Al4P2AsSb (space group P-42m) | PET-OMAD-S (machine-learned potential) | bulk modulus B0: 69 GPa
aluminum gallium nitride Al3GaN4 (space group P3m1) | PET-MAD-S 1.6 (machine-learned potential) | enthalpy of formation: -1.40 eV atom⁻¹
Cd4SSe3 (space group P4/mmm) | rev-vdW-DF2 | calculated density: 6.628 g/cm^3 | mean nearest-neighbour (NN) spacing: 2.778 Å | lattice parameter a: 3.992 Å | unit-cell edge length c: 11.29 Å | mean bond length between the Cd site and its 3 nearest neighbours: 2.803 Å
vaesite (nickel disulphide) | AM05 | volume per atom: 14.1 Å³/atom; vs measured: volume = 15.24 Å³/atom (135 K, diffraction)
barium strontium titanium oxide Ba2SrTi3O9 (space group Cmmm), under 12 GPa | r²SCAN | longest Ti–neighbour distance in the first coordination sphere: 1.966 Å | volume strain εV: -5.621 %
LiMgBi (space group P4/nmm) | PBE+D3(BJ) | volume per atom: 22.0 Å³/atom
SnSiC2 (space group R3m) | PBEsol | average electron effective mass: 0.31 m0
scandium gallium aluminum oxide Sc2GaAlO6 (space group R3) | GW (G0W0 from PBE) | calculated direct band gap: 6.724 eV
gallium monoarsenide | HSE06 | calculated band gap: 1.02 eV; vs measured: band gap = 1.35 eV (cubic)
Co2PtNi5 intermetallic (space group Cmmm) | PBEsol | magnetic moment per atom: 0.88 Bohr magnetons per atom
Ba2LuVO6 (space group Fm-3m) | PBE+U | magnetic moment per atom: 0.00 Bohr magnetons per atom
aluminum hafnium zirconium carbide Al4HfZrC5 (space group R3m) | SevenNet-0 (machine-learned potential) | lowest optical phonon frequency at Γ (imaginary shown as negative): 89.35 cm-1
In2AsSb (space group R3m) | PBE | volume per atom: 33.0 Å³/atom
Nb4Cr4CN3 (space group Amm2) | rSCAN | D(E) averaged from about 0.4 eV below to about 0.4 eV above EF: 0.395 states/eV per atom
tin zinc oxide SnZnO2 (space group P21/m) | PBE+D3(BJ) | enthalpy of formation: -1.24 eV atom⁻¹
NiClI, two-dimensional crystal, biaxial strain ε∥ = -0.5% | PBEsol | mean nearest-neighbour (NN) spacing: 2.496 Å | z_max − z_min of the atomic positions: 2.784 Å | minimum first-shell distance around Cl: 2.423 Å | longest Cl–neighbour distance in the first coordination sphere: 2.423 Å
scandium gallium nitride ScGaN2 (space group R-3m) | revPBE | enthalpy of formation: -0.97 eV atom⁻¹
B2 SiRu, (001)-plane biaxial strain: +0.8% | PET-OMat-S (machine-learned potential) | strain energy Es: 2.718 meV per atom | average in-plane stress (σxx + σyy)/2 (tensile > 0): 4.284 GPa
titanium molybdenum nitride TiMoN2 (space group Cc) | r²SCAN | lattice parameter a: 5.742 Å | b: 10.03 Å | unit-cell edge length c: 5.512 Å | calculated density: 7.195 g/cm^3 | mean nearest-neighbour (NN) spacing: 2.133 Å | β (conventional cell): 90.29 deg
BaCaSn2O6 (space group P4/mmm) | PBE (remark: doubtful: it includes the strain energy of another functional's geometry) | enthalpy of formation: -1.96 eV atom⁻¹
tungsten molybdenum sulfide WMoS4 (space group Pm) | PBE+D3(BJ) | lattice parameter a: 5.466 Å | b: 3.155 Å | unit-cell edge length c: 6.280 Å | calculated density: 6.537 g/cm^3 | mean nearest-neighbour (NN) spacing: 2.402 Å | β (conventional cell): 106.9 deg
calcium magnesium antimonide CaMg2Sb2 (space group P-3m1), +2.4% axial strain in the [1-100] direction | PBEsol | directionally averaged hole effective mass (harmonic mean): 0.201 m0 | strain energy Es: 3.349 meV per atom | applied uniaxial stress (σ > 0 for tension): 1.610 GPa
Sn2NTe (space group Pmm2) | PBE (remark: without LO-TO splitting) | highest Γ-point phonon frequency: 283 cm-1
CuAlSSe (space group Pmm2) | r²SCAN | average electron effective mass: 0.22 m0